Computed values

With r2SCAN, we obtain for ZnAl2O4 spinel (Fd-3m) (-2% biaxial strain in the (110) plane) a lowest Γ-point phonon frequency excluding acoustic modes (imaginary reported as negative) of 195.0 1/cm, a relative permittivity ε_r (electronic contribution, averaged over directions) of 3.204 and an orientationally averaged refractive index in the long-wavelength limit of 1.790. As measured, unstrained ZnAl2O4 (Fd-3m) has a refractive index of 1.805 (at 589 nm).